Within DFT (r2SCAN), a He interstitial defect (Heᵢ) in WC-type VN in #187 is found to have a single-atom helium binding energy in the host of -4.52 eV, an effective volume of one added helium atom of 4.6 Å³ and a Δμ_tot of the cell upon incorporation of a single He atom of 0.00 Bohr magnetons.
IrIn₁₅Se₁₆S₈ in #8 was studied in r2SCANh, where its heat of formation equals -0.63 eV/atom.
Within DFT (r2SCAN), Zr₄BN₃ in #221 is found to have a heat of formation of -1.67 eV/atom.
V₃Ta₂Ge in #194 was studied in DFT (r2SCAN), where its heat of formation equals -0.29 eV/atom.
The (010) surface of α'-Sr2SiO4 in Pnma was studied in DFT (r2SCAN), where its surface energy σ equals 0.93 J/m2.
CuGe15Te8Se8 in P1 was studied in DFT (r2SCAN), where its magnetization M equals 0.00 Bohr magnetons per atom.
Ta on Se's site in Ge4Se9 in Pca21 was studied in the study of a defect (r2SCAN+rVV10, against HSE06's band edges), where its E_form (mid-gap Fermi level, growth conditions favoring the defect) equals 4.85 eV.
ZrYB₄ in #47 was studied in r2SCAN, for its lowest face, where its specific surface energy equals 2.35 J/m2 and its work function equals 3.61 eV.
The (101̄2) facet of GaHgLa in #186 was studied in DFT (r2SCAN) (remark: on the Ga side of (10−12), C next to La, H to Ga and La), where its r2SCAN activation energy for dissociation of adsorbed CH₄ equals 1.20 eV, its DFT-r2SCAN reaction barrier for CH₄ dissociation starting from the free molecule and clean surface equals 0.972 eV and its ETS for CH₄ dissociation in r2SCAN equals 0.97 eV.
Within DFT (r2SCAN), Ta₂₇S₅₀ in #1 is found to have a magnetization M of 0.00 Bohr magnetons per atom.
Pt₄Pd₃Ta in #139 was studied in DFT (r2SCAN), where its K0 equals 234 GPa.
V3Te4 in C2/m was studied in DFT (r2SCAN), where its calculated density equals 6.42 g cm⁻³, its energy above the convex hull of competing phases equals 0 meV per atom, its cohesive energy equals 3.89 eV/atom and its total density of states (TDOS) at EF equals 0.60 per eV per atom.
Within DFT (r2SCAN), Al₃W₂Ge in #1 is found to have a lowest antisite pair formation energy of -0.09 eV.
Within DFT (r2SCAN), interstitial N in SrPr4Sn15 in P4/mmm (remark: sensitive to the k-mesh) is found to have a single-atom nitrogen binding energy in the host of -0.69 eV.
The (110) surface of Lu2Sn2O7 in Fd-3m was studied in DFT (r2SCAN), where its surface energy σ equals 2.03 J/m2.
pyrochlore Mo₂Gd₂O₇ (element: O) was studied in DFT (r2SCAN), where its mean oxygen binding energy at interstitial sites equals 1.91 eV, its volume increase of the O-filled structure relative to the unfilled host equals -1.0 % and its decomposition energy after filling with oxygen (negative if stable) equals 82 meV per atom.
RhBaNaH₆ in #216 was studied in DFT (r2SCAN), where its calculated density equals 3.81 g cm⁻³, its energy above the convex hull of competing phases equals -25 meV per atom and its cohesive energy equals 3.07 eV/atom.
The (100) facet of SrO₂H₂ in #62 was studied in r2SCAN+rVV10, where its surface energy σ equals 0.44 J/m2.
Within r2SCAN+rVV10, the (010) facet of InYSe₃ in #36 is found to have a surface energy σ of 0.13 J/m2.
Within DFT (r2SCAN), AuMn₈La₁₈Sb₃₆ in #5 (remark: the magnetic order is undecided) is found to have a magnetization M of 0.57 Bohr magnetons per atom.
Zn15SnGe16O48 in R3 was studied in r2SCANh, where its magnetization M equals 0.00 Bohr magnetons per atom.
ScBiO₄ in #13 was studied in DFT (PBEsol), where its calculated density equals 7.00 g cm⁻³ and its energy above the convex hull of competing phases equals 49 meV per atom.
rock-salt TbSe in #225 was studied in r2SCAN+rVV10, where its volume equals 23.8 Å³/atom. As measured, TbSe (Fm-3m) has a volume of 23.65 Å³/atom (diffraction).
Sc₂GeTe₄ in #166 was studied in G₀W₀@r2SCAN, where its computed electronic energy gap Eg in the G0W0 approximation equals 1.23 eV.